{"compound": "NbW3S8", "space_group": "Cm, monoclinic", "method": "LAK", "DOS within ~0.4 eV of EF [states/eV per atom]": 0.272}
{"compound": "η2-AlCu", "space_group": "C2/m, monoclinic", "system": "uniaxial [001] strain of +1.2%", "method": "DFT (PBE)", "DOS within ~0.2 eV of EF [states/eV per atom]": 0.196}
{"compound": "MnCo", "space_group": "Pm-3m, cubic", "method": "MEAM (force field)", "cell volume per atom [Å3/atom]": 11}
{"compound": "low quartz (SiO2)", "system": "-3% (0001) biaxial strain", "method": "DFT (PBE)", "calculated Eg (direct) [eV]": 6.075, "experiment": "unstrained SiO2 (P42/mnm): optical gap 8.75 eV (single crystal, 290 K, optical absorption threshold)"}
{"compound": "HfNbO4", "space_group": "I41/amd, tetragonal", "system": "+1.5% (100) biaxial strain", "method": "DFT (PBE)", "elastic strain energy [meV/atom]": 7.900, "mean biaxial stress (tension positive) [GPa]": 7.964}
{"compound": "Zn2Sc2S5", "space_group": "P-3m1", "method": "PBE+D3(BJ)", "cell volume per atom [Å3/atom]": 18}
{"compound": "WCrSb2", "space_group": "P-6m2, hexagonal", "system": "cell parameters taken from WMoSb2", "method": "DFT (PBEsol)", "net spin moment [μB per atom]": 0.7}
{"compound": "In4Al4NP7", "space_group": "Cm, monoclinic", "method": "DFT (PBE)", "formation enthalpy [eV/atom]": -0.4}
{"compound": "Fe2Co2PdNi3", "space_group": "Pmm2, orthorhombic", "system": "+1% (001) biaxial strain", "method": "EAM (force field)", "cell volume per atom [Å3/atom]": 12}
{"compound": "ordered In0.5Ga0.5As0.5Sb0.5", "space_group": "Pmm2, orthorhombic", "method": "DFT (r2SCAN)", "theoretical density [g/cm3]": 5.514, "nearest-neighbor distance averaged over all atoms [Å]": 2.591, "unit-cell parameter a [Å]": 4.300, "unit-cell parameter b [Å]": 4.336, "lattice constant c [Å]": 6.157, "mean bond length between the As site and its 4 nearest neighbours [Å]": 2.594}
{"compound": "Al6N5P", "space_group": "P3m1", "method": "DFT (r2SCAN)", "theoretical density [g/cm3]": 3.108, "nearest-neighbor distance averaged over all atoms [Å]": 1.926, "unit-cell parameter a [Å]": 3.207, "lattice constant c [Å]": 15.77, "average Al-site bond length (first coordination sphere) [Å]": 1.923}
{"compound": "SrC2N2S2", "space_group": "C2/c, monoclinic", "system": "-2.4% uniaxial deformation along [010], cell otherwise fixed", "method": "LAK", "calculated Eg (direct) [eV]": 4.265}
{"compound": "Sr2CrN3", "space_group": "P-1, triclinic", "system": "P = 6 GPa", "method": "MS2", "calculated Eg [eV]": 1.1}
{"compound": "AlBN2", "space_group": "Pmma, orthorhombic", "system": "P = 3 GPa", "method": "HSE06@PBE", "calculated Eg [eV]": 3.4}
{"compound": "cobalt pentlandite (Co9S8)", "system": "(001) in-plane biaxial strain of +2%, no out-of-plane cell relaxation", "method": "DFT (r2SCAN)", "nearest-neighbor distance averaged over all atoms [Å]": 2.151, "shortest center-to-vertex distance in the S coordination polyhedron [Å]": 2.111, "longest S–X distance (X = first-shell neighbor) [Å]": 2.398}
{"compound": "cubic LaTiO3", "method": "DFT (r2SCAN)", "cell volume per atom [Å3/atom]": 12, "experiment": "volume 12.05 Å³/atom (diffraction)"}
{"compound": "Sc4Te2Se", "space_group": "R-3m, rhombohedral", "system": "-2% (0001) biaxial strain", "method": "PET-OMAD-S (machine-learned potential)", "elastic strain energy [meV/atom]": 5.887, "mean biaxial stress (tension positive) [GPa]": -2.098}
{"compound": "ordered WS0.5Se0.5Te", "space_group": "P3m1, trigonal", "method": "HSEsol", "calculated Eg [eV]": 0.6}
{"compound": "ordered Ta0.5Nb0.5C", "space_group": "P4/mmm, tetragonal", "system": "uniaxial [110] strain of +1.5%", "method": "TPSS", "DOS within ~0.2 eV of EF [states/eV per atom]": 0.338, "avg. Fermi velocity vF [10⁵ m/s]": 8.532, "elastic strain energy [meV/atom]": 4.095, "longitudinal stress in uniaxial tension (+) or compression (−) [GPa]": 8.405}
{"compound": "Al2NP", "space_group": "P3m1, trigonal", "system": "P = 15 GPa", "method": "HSEsol", "calculated Eg [eV]": 0.2}
{"compound": "ordered In0.375Ga0.5Al0.125Sb", "space_group": "Pm, monoclinic", "method": "PET-OMat-S (machine-learned potential)", "incompressibility [GPa]": 41}
{"compound": "TiSiO4", "space_group": "Cmmm", "method": "MACE-MPA-0 (machine-learned potential)", "incompressibility [GPa]": 248}
{"compound": "RhCo2", "space_group": "P-3m1", "method": "DFT (PBEsol)", "net spin moment [μB per atom]": 1.3}
{"compound": "Mg2Ni3P", "space_group": "R-3m, rhombohedral", "system": "uniaxial [0001] strain of +1.5%", "method": "DFT (PBEsol)", "cell volume per atom [Å3/atom]": 13}